Computed values

compound; symmetry; system; theory; remark; result; measured
Sr2MnVO6; Fm-3m; -; PBEsol; doubtful; formation energy -2.7 eV atom⁻¹; -
zinc-blende GaN; -; (110) biaxial strain, ε = +2.4%; PBEsol; without LO-TO splitting; highest optical phonon frequency at Γ 517 cm⁻¹; unstrained GaN (F-43m): highest zone-centre phonon = 552 cm⁻¹
Fe2HfO4; Fd-3m, cubic; -; PET-OMat-S (machine-learned potential); -; compression modulus 138 GPa; -
BAlAsSb; R3m, rhombohedral; -; PET-OMAD-S (machine-learned potential); -; average volume per atom 20 Å^3/atom; -
Pd3Ir; C2/c, monoclinic; -; PET-OMat-S (machine-learned potential); -; formation energy 0.1 eV atom⁻¹; -
ZrN; P6_3/mmc, hexagonal; -; r2SCAN; -; compression modulus 259 GPa; ZrN (Fm-3m): bulk modulus = 216 GPa (single crystal, from measured single-crystal elastic constants)
TiSi2; Immm; -; PBE; doubtful: it includes the strain energy of another functional's geometry; energy difference ΔE with respect to the Fddd phase 166.9 meV/atom; -
WMoO6; P4/n, tetragonal; (001) biaxial strain, ε = +1%; PBE; doubtful: the gap is so narrow that the bands may be inverted; directionally averaged hole effective mass (harmonic mean) 1.835 mₑ; -